Simulation summary

crystal	space group	system	experimental value	theory	remark	result
CSiO4	P63	-	-	DFT (PBE)	-	calculated smallest direct gap 6.262 eV
Ti2HfSr3O9	P4/mmm, tetragonal	+1% biaxial strain in the (001) plane	-	DFT (PBE)	-	energy relative to the unstrained cell 2.676 meV/atom; mean in-plane stress, positive in tension 3.411 GPa
potassium strontium orthovanadate	Pnma, orthorhombic	+1.5% biaxial strain in the (100) plane	-	rSCAN	doubtful	mean electron effective mass 5.48 electron masses
zinc-blende GaAs	F-43m	-2.4% biaxial strain in the (001) plane	unstrained GaAs (zincblende, F-43m): band gap = 1.43 eV	GW (G0W0@PBE)	-	calculated smallest direct gap 0.737 eV
scandium orthoaluminate	R3m, rhombohedral	-	-	vdW-DF2	-	formation energy -3.68 eV per atom
GaAl3O6	R3	-	GaAl3O6 (alloy, R-3c): band gap = 7.88 eV (film, XPS energy-loss onset)	GW (G0W0@PBE)	-	calculated band gap 7.00 eV
Ta3ZrC4	Pmm2, orthorhombic	-	-	DFT (PBE)	-	formation energy -0.20 eV per atom
SnSTe	-	2D sheet	-	r2SCAN meta-GGA	-	density of states within about 0.2 eV of the Fermi level 0.196 states/eV per atom
ordered ZnTe0.75S0.25	Cc, monoclinic	P1 order with 42% unlike pairs	-	DFT (PBEsol)	-	density 5.522 g/cm³; mean distance to the nearest neighbour 2.473 Å; lattice constant a 8.292 Å; lattice constant b 14.39 Å; lattice constant c 7.978 Å; β of the conventional cell 121.3 °
FeSeS	Pmn21	+1.2% biaxial strain in the (100) plane	-	HSE06 hybrid DFT	-	calculated band gap 1.63 eV
ordered Ga0.6Al0.4N	R3m, rhombohedral	-	-	DFT-LDA	-	volume 10.8 Å³ per atom
B2 RuAl	Pm-3m	+2.4% biaxial strain in the (001) plane	unstrained RuAl (Pm-3m): volume = 13.39 Å³/atom (diffraction)	r2SCAN meta-GGA	-	volume 13.7 Å³ per atom